Simulation summary

ScTiIr (P-62m) by GGA-PBEsol (remark: doubtful) -> phonon-induced electrical resistivity parallel to the basal plane at 300 K 222.0 micro-ohm cm, c-axis electron-phonon resistivity at 300 K 98.57 micro-ohm cm, λ 0.932, electron MFP at 300 K 1.220 nm
Heusler MnNi2Sb (Fm-3m) by r²SCAN -> cell volume per atom 13.7 Å³ per atom [lab value: volume = 13.50 Å³/atom (diffraction)]
ZrTiS$_6$ (Pm), +1.8% [010]/[001] shear strain by rVV10 -> softest optical mode frequency at q = 0 (negative if unstable) 42.55 cm-1
Pd2InAl (P4/mmm) by HISS -> compression modulus 148 GPa
YAu2Si2 (I4/mmm) by GGA-PBEsol -> ΔE$_f$ -0.65 eV/atom
Hf$_3$Al$_2$B$_4$ (R32), uniaxial strain ∥ [1$\bar{1}$00]: +1.6% by GGA-PBEsol (remark: without LO-TO splitting) -> highest-frequency Γ mode without LO–TO splitting 743 cm-1
Ba2As (I4/mmm), -1.5% biaxial strain in the (100) plane by HSE03 (remark: without LO-TO splitting) -> highest-frequency Γ mode without LO–TO splitting 146 cm-1
In$_2$Ga$_2$BAs$_5$ (I$\bar{4}$m2), uniaxial strain ∥ [110]: +1.5% by HISS -> computed lowest direct bandgap 0.910 eV, strain energy 1.413 meV/atom, uniaxial normal stress (compression negative) 1.357 GPa